1. triclinic GeSiO4 [#1], ordering with C2 symmetry, 25% of pairs unlike: PBE+D3(BJ) V/N 15.5 Å3/atom
2. monoclinic SnSiO4 [#3]: rigid-ion Morse (force field) V/N 14.8 Å3/atom
3. orthorhombic NbMoReWS8 [#25]: DFT (LDA) V/N 16.8 Å3/atom
4. rhombohedral Cu2HN [#160]: DFT (r2SCAN) V/N 9.6 Å3/atom
5. orthorhombic IrMnO4 [#65]: DFT (PBEsol) (remark: not the ground state) V/N 9.9 Å3/atom
6. rock-salt strontium oxide [#225]: SevenNet-l3i5 (machine-learned potential) V/N 17.6 Å3/atom [expt.: volume 17.19 Å³/atom (298 K, diffraction)]
7. hexagonal Li2Fe3TeO8 [#186], biaxial ε∥ = +4.5%, (0001) plane: DFT (PBE) V/N 11.5 Å3/atom
8. Ba5Fe2SbO10 [I4/mmm]: PBE+U V/N 16.8 Å3/atom
9. monoclinic In4Ga2NAs5 [#5]: PET-OMat-S (machine-learned potential) V/N 24.9 Å3/atom
10. tetragonal SnSiGe2 [#115], biaxial ε∥ = -1%, (001) plane: DFT (PBE) V/N 25.4 Å3/atom
11. Au [Fm-3m]: PET-MAD-S 1.6 (machine-learned potential) V/N 17.8 Å3/atom [expt.: volume 16.88 Å³/atom (293 K, diffraction)]
12. monoclinic Ag2CuAl [#10]: DFT (r2SCAN) V/N 15.2 Å3/atom
13. inverse spinel Co2SnO4 [Imma]: PBE+U V/N 12.0 Å3/atom
14. trigonal TaWMo2Te8 [#156]: rev-vdW-DF2 V/N 25.8 Å3/atom
15. monoclinic LiInBr2I2 [#10]: PBE+D3(BJ) V/N 30.8 Å3/atom
16. rutile titanium dioxide [#136]: PET-OMAD-S (machine-learned potential) V/N 10.3 Å3/atom [expt.: volume 10.41 Å³/atom (diffraction)]
17. GeO2 [I41/amd]: MACE-MPA-0 (machine-learned potential) V/N 10.8 Å3/atom [expt.: GeO2 (P42/mnm): volume 9.26 Å³/atom (diffraction)]
18. orthorhombic SnSi3CGe3 [#25], biaxial ε∥ = -1.2%, (001) plane: DFT (PBEsol) V/N 18.8 Å3/atom
19. 4H-Ge [P63/mmc], +3% biaxial strain in the (0001) plane: Tersoff (force field) V/N 23.8 Å3/atom [expt.: unstrained Ge (Fd-3m): volume 22.64 Å³/atom (298 K, diffraction)]
20. rhombohedral Cr2FeCoO6 [#146], biaxial ε∥ = -0.5%, (11-20) plane: DFT (PBEsol) V/N 9.3 Å3/atom
21. tetragonal WCrO6 [#123]: revPBE V/N 13.2 Å3/atom
22. monoclinic InVSe4 [#14], spin-paired calculation: DFT (PBEsol) V/N 20.9 Å3/atom
23. cubic perovskite potassium tantalate, biaxial ε∥ = +0.8%, (111) plane: DFT (PBE) V/N 13.0 Å3/atom [expt.: unstrained KTaO3 (Pm-3m): volume 12.69 Å³/atom (298 K, diffraction)]
24. B2 VMn, biaxial ε∥ = -2%, (001) plane: DFT (PBE) V/N 11.6 Å3/atom [expt.: unstrained VMn (Pm-3m): volume 12.19 Å³/atom (diffraction)]
25. alpha-quartz silica [#154], biaxial ε∥ = -0.5%, (0001) plane: DFT (r2SCAN) V/N 12.5 Å3/atom [expt.: unstrained SiO2 (P3221): volume 12.55 Å³/atom (diffraction)]
26. sinoite (disilicon dinitride oxide), biaxial ε∥ = -0.5%, (001) plane: revPBE+D3(BJ) V/N 11.4 Å3/atom [expt.: unstrained Si2N2O (Cmc21): volume 11.82 Å³/atom (diffraction)]
27. KGeI3 [Pm-3m]: WC V/N 40.0 Å3/atom
28. CuAu-ordered GaAlN2 [P-4m2], -1.5% uniaxial strain along [001]: DFT (PBE) V/N 11.1 Å3/atom
29. monoclinic lithium magnesium borate [#15]: MACE-MPA-0 (machine-learned potential) V/N 9.5 Å3/atom
30. orthorhombic Sr3LaTaAl3O12 [#38]: DFT (PBEsol) V/N 11.4 Å3/atom
31. tetragonal Al2Pt [#140]: DFT (PBEsol) V/N 16.1 Å3/atom [expt.: Al2Pt (Fm-3m): volume 17.20 Å³/atom (diffraction)]
32. orthorhombic Si2SnGeO8 [#35]: DFT (PBEsol) V/N 9.3 Å3/atom